Simulation summary

DFT-PBEsol predicts that the (100) surface of GeSi3 in C2/m (6.3 Å film, hydrogen-capped) has an E_vac − E_CBM of 3.5 eV. DFT (LDA) gives the (100) surface of anhydrite (CaSO4) in Cmcm (3.5 Å film) a theoretical E_gap of 5.1 eV. DFT-PBE gives V_Cd^{×} (site 3 of 3) in trigonal Cd3HgZn2Se6 in P3m1 (periodic cell with 36 atoms) an average outward relaxation of the first-neighbor shell around the defect of -0.198 angstrom and a largest host-atom relaxation distance of 0.230 angstrom. DFT (LDA) gives trigonal GaAlAsSb in P3m1 (at a (0001) biaxial strain of -2%, indices referred to the ordered structure's axes) a cell length a of 4.034 angstrom and a lattice parameter c of 6.883 angstrom. DFT-HSE06 predicts that Pb_In in a sheet of InGaSSe (1-in-9 replacement) (remark: doubtful: the step to a band edge, which was taken from another method's bands, may not hold here) has a theoretical energy gap between occupied and unoccupied states of 0.400 eV. DFT-PBEsol predicts that cubic AlIn3N4 in P-43m has a density of 6.306 g/cm3, an average nearest-neighbor distance of 2.007 angstrom, a cell length a of 4.828 angstrom, a mean interatomic distance between indium and its 4 nearest neighbouring atoms of 2.154 angstrom and a mean interatomic distance between aluminum and its 4 nearest neighbouring atoms of 1.919 angstrom. revPBE predicts that NiAs-type MoN in P63/mmc has a density of states within about 0.2 eV of the Fermi energy of 0.803 states/eV per atom and a mean Fermi speed of 3.609 10⁵ m/s. DFT (LDA) predicts that a freestanding sheet of trigonal ZrSn3Se8 in P-3m1 (layer count 2) has an E_vac − E_CBM of 6.0 eV. DFT-PBEsol predicts that hexagonal TaInS2(11-20) surface in P-6m2 (thickness t = 10.0 Å) has an E_vac − E_F of 4.2 eV. PBE0 predicts that Tl2ZnI4 in P21 has a theoretical E_gap of 4.5 eV. DFT-PBEsol gives a neutral Y vacancy in Y2BiO2 in I4/mmm (under -0.75% of biaxial strain in the (001) plane (on the ordered crystal's own axes), 25-atom cell) an average outward relaxation of the first-neighbor shell around the defect of 0.193 angstrom and a largest host-atom relaxation distance of 0.345 angstrom. DFT-r2SCAN predicts that RbCdBr3 in Pm-3m has a volume of 33 Å3/atom. DFT-HSE06 gives a sheet of BN in P-6m2 (3 layers) a theoretical minimum direct band gap of 5.924 eV. Experiment gives BN (hexagonal layered, P63/mmc) a smallest direct gap of 6.36 eV (film, 300 K, photocurrent excitation spectroscopy). DFT-r2SCAN predicts that V_Al^{×} (site 2 of 3) in monoclinic HfAl3 in C2/m (32-atom simulation cell, Hf-rich chemical potentials) has a formation energy E_f of 1.3 eV. DFT (LDA) gives Zn2SSe in P3m1 a volume of 20 Å3/atom. DFT-PBE predicts that cubic AlGa7N8 in F-43m has a density of 5.599 g/cm3, an average nearest-neighbor distance of 1.948 angstrom, a cell length a of 9.061 angstrom, a mean interatomic distance between aluminum and its 4 nearest neighbouring atoms of 1.918 angstrom and a mean interatomic distance between gallium and its 4 nearest neighbouring atoms of 1.968 angstrom.